DFT results

r2SCAN+U+rVV10 gives zinc fluoride (ZnF2) (space group P-3m1, #164) a volume of 11.8 Å³/atom. Experimentally, ZnF2 (P42/mnm) has a volume of 11.56 Å³/atom (diffraction).

r2SCAN+U predicts that Yb2VO4 (space group P42/ncm, #138) has a density of 8.93 g/cm³, an energy above competing phases of 13 meV/atom and a states at Fermi level of 1.27 per eV per atom.

r2SCAN meta-GGA predicts that SrEu2Cl6 (space group P-3) has a volume of 25.8 Å³/atom.

r2SCAN+rVV10 predicts that ordered As2Te0.5Se2.5 (space group P1, #1) has a formation energy of -0.07 eV/atom.